Simulation summary

Task: estimate the SCAN result for InTe (Fm-3m) (remark: without LO-TO splitting).
Answer: highest-frequency Γ mode without LO–TO splitting 83 cm⁻¹

Task: estimate the vdW-DF3-opt2 result for fluorite cerium dioxide (remark: without LO-TO splitting).
Answer: highest-frequency Γ mode without LO–TO splitting 431 cm⁻¹
In experiments on it, the highest zone-centre phonon is 462 cm⁻¹ (cubic fluorite, powder, Raman spectroscopy).

Q: What does DFT (r2SCAN) give for stibnite Sb2S3 (Pnma) (remark: without LO-TO splitting)?
A: The highest-frequency Γ mode without LO–TO splitting is 347 cm⁻¹.

Task: estimate the MS2 result for rock-salt RbBr (Fm-3m) (remark: without LO-TO splitting).
Answer: highest-frequency Γ mode without LO–TO splitting 85 cm⁻¹
In the lab, RbBr (Fm-3m) shows a highest zone-centre phonon of 88 cm⁻¹ (film, far-infrared transmission).